DFT results

Compound, Space group, System, Method, Remark, Enthalpy of formation [eV/atom], observed
orthorhombic BaSrHfZrO₆, Pmmm, -, SevenNet-0 (machine-learned potential), -, -3.33, -
trigonal SrGaAl₂As, P3m1, -, SevenNet-l3i5 (machine-learned potential), -, -0.44, -
hexagonal TaMnFe₄, P6₃mc, -, revPBE, doubtful: it includes the strain energy of another functional's geometry, -0.04, -
monoclinic Sc₃AlN₄, C2/m, -, r2SCAN meta-GGA, -, -1.92, -
orthorhombic Hf₂SiGeO₈, Fmm2, -, GGA-PBEsol, -, -2.76, -
rhombohedral BiI3, R-3, -, PBE+D3(BJ), -, -0.79, "formation enthalpy -0.3903 eV/atom (298.15 K, quoted from Cubicciotti)"
rhombohedral In₂PAs, R3m, -, PET-OMAD-S (machine-learned potential), -, -0.20, -
monoclinic RuCoSi₂, P2₁, -, GGA-PBEsol, -, -0.66, -
TlGaTe2, I4/mcm, -, GGA-PBEsol, -, -0.33, -
NbMoS4, C2/m, "sheet, 1 layer", DFT-LDA, doubtful: it includes the strain energy of another functional's geometry, -1.07, -
orthorhombic CoNiGeSi, Pmc2₁, -, GGA-PBEsol, -, -0.48, -
Mg2BeB2O6, Pnn2, -, GGA-PBEsol, -, -2.58, -